Computed values

Within SevenNet-l3i5+D3(BJ) (machine-learned potential), PbIn2ZrO6 in #155 is found to have a ΔE_f of -1.82 eV per atom.

A two-dimensional (2D) nanosheet of BiSb3S3Te3 was studied in HSE06 hybrid DFT, where its calculated smallest valence-to-conduction band gap at the same k-point equals 1.423 eV.

W4S7Te in #8 (uniaxially strained by -0.8% along [100]) was studied in PBE+D3(BJ), where its cell volume per atom equals 18.4 Å3/atom.

BeMg3Hg3S7 in R3m was studied in DFT-LDA, where its length of lattice vector a equals 3.946 angstrom, its unit-cell parameter c equals 68.52 angstrom, its theoretical density equals 4.897 g cm⁻³, its mean nearest-neighbour distance equals 2.374 angstrom, its smallest first-neighbour distance of sulfur equals 2.056 angstrom and its maximum first-shell S–neighbour separation r_max equals 2.507 angstrom.

Ge11Sn in #156 was studied in GFN1-xTB (tight binding), where its lowest ω_opt(Γ) (< 0 if imaginary) equals 28.34 cm-1.

In the lab, GeSe (Pnma) shows a band gap of 1.13 eV (single crystal, room-temperature absorption). α-germanium selenide in #62 was studied in PBE0@PBE, where its calculated VBM–CBM gap equals 1.81 eV.

TiSi2C3 in P3m1 was studied in GLLB-SC, where its calculated VBM–CBM gap equals 2.07 eV.

Within HSEsol+SOC, ScGaN2 in R-3m is found to have a calculated VBM–CBM gap of 2.60 eV.

As measured, TiB2 (P6/mmm) has a density of 4.5 g/cm³ (pore-free) and a = 3.032, c = 3.222 Å (hexagonal). hexagonal titanium diboride was studied in DFT (PBE), where its theoretical density equals 4.500 g cm⁻³, its mean nearest-neighbour distance equals 1.960 angstrom, its length of lattice vector a equals 3.031 angstrom, its unit-cell parameter c equals 3.224 angstrom and its ⟨d_NN⟩ (Ti site, 12-fold coordination) equals 2.379 angstrom.

HfSSe in #160 (+2.4% uniaxial deformation along [1-100], cell otherwise fixed) was studied in r2SCAN meta-GGA, where its calculated smallest valence-to-conduction band gap at the same k-point equals 1.246 eV.

Within PBE+D3(BJ), Ge3Si3N8 in #6 (+1.2% equibiaxial strain in (100)) is found to have a hole eff. mass (directional harmonic avg.) of 1.144 m0.

Within GFN1-xTB (tight binding), NbWS2Se2 in #6 is found to have a cell volume per atom of 17.5 Å3/atom.

BaB6 (barium hexaboride) in #221 (+1.5% equibiaxial strain in (111)) was studied in DFT (PBEsol), where its strain energy per atom equals 4.898 meV per atom and its mean in-plane stress σ_∥ (positive = tensile) equals 4.767 GPa.

Within DFT (PBE), NbMoN2 in #164 (-0.8% equibiaxial strain in (0001)) is found to have a calculated VBM–CBM gap of 0.00 eV.

Within PBE+D3(BJ), Ta2NbMoSe8 in #44 (under biaxial strain of +3.6% in the (010) plane, other dimensions fixed) (remark: doubtful) is found to have a density of states within about 0.4 eV of the Fermi energy of 0.593 states/eV per atom.

Hf2ZrO6 in #139 (at a pressure of 8 GPa) was studied in r2SCAN meta-GGA, where its average electron effective mass equals 0.99 m0.